First-principles data

Compound	Symmetry	Functional	Volume [Å³ per atom]	expt.
Nd3Ni13B2	P6/mmm	MS2	13	volume 13.14 Å³/atom (diffraction)
Tl6SI4	P4/mnc	r²SCAN+D4	39	volume 36.69 Å³/atom (293 K, diffraction)
TlAgTe2	I-4m2	revTPSS	28	volume 29.23 Å³/atom (diffraction)
Heusler Ni2NbGa	-	HSE06+D3	12	-
schreibersite (triiron phosphide)	-	BEEF-vdW	11	-
Tl2CdSnSe4	I-42m	PBE0	29	-
GdPd3	Pm-3m	rev-vdW-DF2	17	volume 16.98 Å³/atom (diffraction)
antifluorite potassium oxide	-	LAK	22	volume 22.22 Å³/atom (diffraction)